Simulation summary

Compound & Symmetry & System & Functional & Remark & Highest zone-center phonon [cm-1] & experimental value \\
\hline
Au$_2$AgZn & P4/mmm, No. 123 & - & LDA & without LO-TO splitting & 208 & - \\
In2Ga2AsSb3 & Pmm2 & +2% biaxial strain in the (100) plane & r2SCAN & without LO-TO splitting & 220 & - \\
IrPtGe & F$\bar{4}$3m, No. 216 & - & r2SCAN & without LO-TO splitting & 242 & - \\
ordered Mg$_{0.5}$Cd$_{0.25}$Zn$_{0.25}$Se & P$\bar{4}$m2, No. 115 & - & PBEsol & without LO-TO splitting & 327 & - \\
TiFe$_5$ & F$\bar{4}$3m, No. 216 & external pressure of 5 GPa & r2SCAN & doubtful; without LO-TO splitting & 465 & - \\
Ag2ScBSe4 & I-4 & - & r2SCAN & without LO-TO splitting & 531 & - \\
Sn$_3$ZnSe$_4$ & Amm2, No. 38 & - & PBEsol & without LO-TO splitting & 173 & - \\
ordered Ga$_{0.75}$Al$_{0.25}$P$_{0.75}$Sb$_{0.25}$ & R3m, No. 160 & - & r2SCAN & without LO-TO splitting & 410 & - \\
In$_2$Al$_4$P$_3$Sb$_3$ & P3m1, No. 156 & -1% equibiaxial strain in (11$\bar{2}$0) & r2SCAN & without LO-TO splitting & 451 & - \\
SiGeO4 & P1 & +0.5% biaxial strain in the (100) plane & PBEsol & without LO-TO splitting & 1086 & - \\
CoB & Cmcm & +2.25% shear strain between [010] and [100] & MACE-MPA-0 (machine-learned potential) & without LO-TO splitting & 670 & - \\
ordered CdS$_{0.2}$Se$_{0.6}$Te$_{0.2}$ & R3m, No. 160 & -2.4% axial strain in the [11$\bar{2}$0] direction & PBEsol & without LO-TO splitting & 276 & - \\
SrSnS$_2$ & Cm, No. 8 & - & PBEsol & without LO-TO splitting & 226 & - \\
CaSn2Se3 & P-3m1 & - & PET-MAD-S 1.6 (machine-learned potential) & without LO-TO splitting & 216 & - \\
vacancy-ordered double perovskite Cl$_{6}$Cs$_{2}$Pt & No. 225 & - & PBEsol & without LO-TO splitting & 334 & highest zone-centre phonon 338.9 cm⁻¹ (low-temperature Raman) \\
Rb2ZrCl6 & R-3 & +3.6% biaxial strain in the (11-20) plane, other dimensions held & rVV10 & without LO-TO splitting & 312 & - \\
Ga$_3$AlN$_3$Sb & Cm, No. 8 & - & PET-MAD-S 1.6 (machine-learned potential) & without LO-TO splitting & 589 & - \\
Li$_2$TlRhO$_4$ & P2/m, No. 10 & - & SevenNet-0 (machine-learned potential) & without LO-TO splitting & 431 & - \\
YGaAs$_2$ & P$\bar{4}$m2, No. 115 & - & PBEsol & without LO-TO splitting & 224 & - \\
Mg$_2$PbHgTe$_4$ & P3m1, No. 156 & - & HSE06 & without LO-TO splitting & 249 & - \\
Na2AgAuSe2 & P-6m2 & - & HSE06 & without LO-TO splitting & 182 & - \\
CGe2Si5 & I-42m & - & PBEsol & without LO-TO splitting & 666 & - \\
RbZnAs & P4/nmm, No. 129 & - & PET-MAD-S 1.6 (machine-learned potential) & without LO-TO splitting & 206 & - \\
Al$_2$NP & P3m1, No. 156 & - & r2SCAN & without LO-TO splitting & 776 & - \\
MgCd2ZnS4 & R3m & - & HSE03 & without LO-TO splitting & 374 & - \\
MnFeGa2 & Fm-3m & on the lattice of MnFeAl2 & PBEsol & without LO-TO splitting & 266 & - \\
ordered TlGaSe$_{1.5}$Te$_{0.5}$ & R3m, No. 160 & +2.4% equibiaxial strain in (0001), other strain components zero & PET-OMat-S+D3(BJ) (machine-learned potential) & without LO-TO splitting & 265 & - \\
Al$_2$Te$_3$ & I4$_1$md, No. 109 & - & PET-OMat-S (machine-learned potential) & without LO-TO splitting & 379 & - \\
Pb$_2$NH & P$\bar{3}$m1, No. 164 & - & HISS+SOC & without LO-TO splitting & 526 & - \\
Sr$_2$AsI & R$\bar{3}$m, No. 166 & +1.5% axial strain in the [1$\bar{1}$00] direction & PBEsol & without LO-TO splitting & 152 & - \\
NbAu4 & I4/m & -1.6% uniaxial strain along [001] & r2SCAN & without LO-TO splitting & 158 & - \\
ordered Pb$_2$CdS$_{1.5}$Se$_{1.5}$ & C2/m, No. 12 & +0.75% axial strain in the [010] direction & r2SCAN & without LO-TO splitting & 210 & - \\